NaInTe2 in I-42d
functional: GGA-PBEsol
electron effective mass: 0.19 m_e

intermetallic TaNb5Ru2 in I4/mmm, tetragonal
functional: PET-OMat-S (machine-learned potential)
average volume per atom: 17.2 Å³/atom

intermetallic YPd3Al2 in P6/mmm, hexagonal
functional: HSE
lowest zone-centre optic mode frequency (negative when imaginary): -32.26 cm-1

WTi2Ru5 in Fmm2, on the lattice of WMo2Ru5
functional: GGA-PBEsol
remark: doubtful
electron-phonon mass enhancement parameter λ: 1.660
electron mean free path (EMFP) at room temperature: 1.294 nm

RbBrCl2 in R-3m
functional: r²SCAN
average volume per atom: 30.7 Å³/atom

9R-barium ruthenium trioxide in R-3m, rhombohedral, +1.6% axial strain along [0001] at fixed cross-section
functional: r²SCAN
remark: without LO-TO splitting
highest optical phonon frequency at Γ: 643 cm-1
measured: unstrained BaRuO3 (9-layer polytype, R-3m): highest zone-centre phonon 625 cm⁻¹ (single crystal, 300 K, Raman scattering)

Ba2Lu2O5 in Ima2
functional: MACE-MPA-0 (machine-learned potential)
B_0: 94 GPa

magnesium cadmium zinc sulfide (MgCdZn2S4) in R3m, rhombohedral
functional: DSH+SOC
theoretical minimum direct band gap: 3.478 eV

LaH2I in R-3m, rhombohedral
functional: vdW-DF-cx
harmonic mean of the directional hole effective masses: 0.950 m_e
polycrystalline shear modulus in the Voigt-Reuss-Hill approximation: 21.39 GPa
modulus of elasticity (Hill average): 52.43 GPa
single-crystal elastic constant C11: 99.53 GPa
single-crystal elastic constant C12: 24.29 GPa

CrCo2Ni2 in C2/m
functional: GGA-PBEsol
remark: doubtful
B_0: 239 GPa

cesium mercury tin telluride (Cs2HgSnTe4) in I-42m, tetragonal
functional: GGA-PBEsol
remark: doubtful
ε_s: 11.8

intermetallic Ti5Ir3 in P4/mmm, tetragonal
functional: HSE
formation energy: -0.89 eV/atom